First-principles data

InScTm(11$\bar{2}$0) (#194) by r2SCAN -> γ$_{surf}$ 1.11 J/m²
Ni$_{2}$O$_{4}$Si spinel by r2SCAN+U with independent particles and r2SCAN+U's gap, at 589 nm -> optical birefringence at λ = 589 nm (provided ħω is below the direct bandgap) 0.007, n at 589 nm (for ħω < direct E$_{g}$) 2.02
Co$_{2}$Hf$_{3}$In$_{3}$ (#189) by PBEsol -> crystallographic density D$_{x}$ 11.53 g/cm³, ΔE vs. competing phases 13 meV per atom, electronic density of states at the Fermi level N(E$_{F}$) 0.48 per eV per atom
BCdLiO$_{3}$ (#2) by r2SCAN -> lattice contribution to the thermal conductivity along a at room temperature (Boltzmann transport, r2SCAN functional) 6.00 W m-1 K-1, b-axis lattice thermal conductivity at room temperature from the Boltzmann transport equation with r2SCAN 7.05 W m-1 K-1, κ$_{L}$ along c at room temperature (r2SCAN-BTE) 5.24 W m-1 K-1, thermal-conductivity-weighted median phonon mean free path at room temperature from r2SCAN BTE calculations 83.7 nm, r2SCAN-BTE orientationally averaged lattice thermal conductivity at room temperature in the isotopically pure limit 6.25 W m-1 K-1, four-phonon (4ph) share of scattering among the phonons responsible for heat transport at room temperature from the Peierls–Boltzmann equation in r2SCAN 12.1 %
BeCu$_{2}$GeS$_{4}$ (#121) by r2SCAN -> crystallographic density D$_{x}$ 4.08 g/cm³, ΔE vs. competing phases 26 meV per atom, E$_{coh}$ per atom 4.00 eV/atom
M'-O$_{4}$TaTm by r2SCAN+rVV10 -> E$_{form}$ -3.66 eV/atom
Hf3Si2 (P4/mbm), (111) surface by r2SCAN+rVV10 -> γ$_{surf}$ 2.47 J/m²
face-centered cubic Sr(110) by r2SCAN -> γ$_{surf}$ 0.45 J/m²
LiMnO$_{4}$V (#91) by r2SCAN+U -> volume per atom 10.5 Å^3/atom; vs measured: LiMnO4V (Cmcm): volume 11.45 Å³/atom (297 K, diffraction)
B$_{2}$InO$_{6}$Sc (#148), temperature: 300 by HSE06 -> c-axis κ$_{l}$ at room temperature obtained by solving the BTE at the HSE06 level 12.00 W m-1 K-1
Ca3FeMoO7 (Cm) by r2SCAN+U -> E$_{form}$ -2.61 eV/atom
AsCaLi (#62) by r2SCAN's bands fitted to HSE06's (with spin-orbit coupling) -> band-gap energy of the bands employed, from HSE06 with spin-orbit coupling (SOC) 1.75 eV
zircon-type O$_{4}$SmV by r2SCAN -> LTC in the direction of easiest heat flow at room temperature from the phonon Boltzmann equation at the r2SCAN level 10.39 W m-1 K-1
R-Nb$_{2}$O$_{5}$ by HSE06 -> calculated direct band gap 4.44 eV; vs measured: Nb2O5 (orthorhombic T-phase, Pbam): band gap 3.42 eV (powder, UV-vis spectroscopy)
LiYF4 (I41/a) by r2SCAN -> E$_{form}$ -4.06 eV/atom
CuO$_{6}$V$_{2}$ (#2) by HSEsol -> calculated E$_{gap}$ 3.37 eV
Bi$_{2}$O$_{6}$W (#41) by r2SCAN -> E$_{form}$ -1.84 eV/atom; vs measured: Bi2O6W (Pca21): formation enthalpy -1441 kJ/mol (oxide-melt solution calorimetry)
LiMoO$_{4}$Rb (#9) by r2SCAN+rVV10 -> volume per atom 17.9 Å^3/atom
CdP$_{2}$Si chalcopyrite by HSE06 -> calculated direct band gap 2.02 eV, crystallographic density D$_{x}$ 3.96 g/cm³, ΔE vs. competing phases -102 meV per atom; vs measured: smallest direct gap 2.65 eV (298 K), density 4 g/cm³ (chalcopyrite)
AgCuGaInTe$_{4}$ (#82) by r2SCAN -> E$_{form}$ -0.36 eV/atom
Al$_{4}$Fe$_{5}$ (#139) by r2SCAN -> magnetization M 1.38 μB per atom
Ba$_{2}$NaO (#67) by PBEsol -> crystallographic density D$_{x}$ 3.08 g/cm³, ΔE vs. competing phases -36 meV per atom, electronic density of states at the Fermi level N(E$_{F}$) 0.51 per eV per atom
Hg$_{6}$Pr(100) (#123) by r2SCAN -> γ$_{surf}$ 0.50 J/m²
CrO$_{3}$V (#161) by r2SCAN+U -> K$_{0}$ 229 GPa